MgHg<sub>2</sub>Se<sub>2</sub>Te (Imm2) / DFT (r2SCAN) / lowest Γ-point phonon frequency excluding acoustic modes (imaginary reported as negative): 20.65 cm⁻¹
Na<sub>2</sub>LaBiTeS<sub>3</sub> (Pm), uniaxial [001] strain of +1%, laterally clamped / DFT (PBEsol) / lowest Γ-point phonon frequency excluding acoustic modes (imaginary reported as negative): 49.31 cm⁻¹ / ε<sub>∞</sub> (isotropic average): 7.612 / isotropically averaged refractive index n(λ → ∞): 2.759
MnAgZnIn (P4mm), uniaxial strain ε = -2.25% along [110] / hybrid DFT (HSE06) (remark: doubtful: it relaxed to a cell whose proportions differ from the given one's by over 8%) / magnetic moment per atom: 0.99 Bohr magnetons per atom
BaSi<sub>2</sub> (P6/mmm) / SevenNet-0 (machine-learned potential) (remark: without LO-TO splitting) / maximum zone-center phonon frequency (no LO-TO splitting): 252 cm⁻¹ [measured: BaSi2 (orthorhombic, Pnma): highest zone-centre phonon = 486 cm⁻¹ (film, Raman microscopy)]
RuTiAl (I4mm), shear strain of +6.75% between the [110] and [001] directions / hybrid DFT (HSE06) / DOS within ~0.2 eV of E<sub>F</sub>: 0.160 states/eV per atom / spin polarization near the Fermi level: 92.20 % / highest spin moment of any atom: 0.671 μ_B
Cd<sub>2</sub>Hg<sub>2</sub>ZnS<sub>5</sub> (Cm) / PET-MAD-S 1.6 (machine-learned potential) / lowest Γ-point phonon frequency excluding acoustic modes (imaginary reported as negative): 21.00 cm⁻¹
LaRu<sub>2</sub>B<sub>2</sub> (Fddd) / SevenNet-l3i5 (machine-learned potential) / bulk elastic modulus: 169 GPa
Hf<sub>2</sub>PtNi (Amm2) / DFT (LDA) / V/N: 16.7 Å3/atom
Hg<sub>2</sub>MnZnS<sub>2</sub>Se<sub>2</sub> (Cm) / PET-OMat-S (machine-learned potential) (remark: not the ground state) / G<sub>H</sub>: 16.25 GPa / E<sub>Hill</sub>: 44.01 GPa / maximum phonon frequency at Γ (simulation cell): 257.9 cm⁻¹ / ΔE<sub>mix</sub> vs. Cm HgZnSSe and Cm HgMnSSe: -8.037 meV atom⁻¹ / Poisson's ratio (Hill): 0.354 / longitudinal sound velocity v<sub>l</sub> (polycrystalline): 3.448 km s⁻¹
YHf<sub>2</sub>N<sub>3</sub> (P-3m1) / DFT (PBEsol) / DOS within ~0.2 eV of E<sub>F</sub>: 0.245 states/eV per atom / G<sub>H</sub>: 167.9 GPa / E<sub>Hill</sub>: 409.4 GPa / C<sub>11</sub>: 455.7 GPa / C<sub>12</sub>: 122.6 GPa / C<sub>13</sub>: 147.9 GPa
Sn<sub>2</sub>O<sub>3</sub> (R-3), +1.2% isotropic strain within the (0001) plane / hybrid DFT (HSE06) / calculated minimum vertical band gap: 3.447 eV
Sr<sub>2</sub>Au<sub>2</sub>PSb (Amm2) / hybrid DFT (HSE06) / calculated band gap: 0.00 eV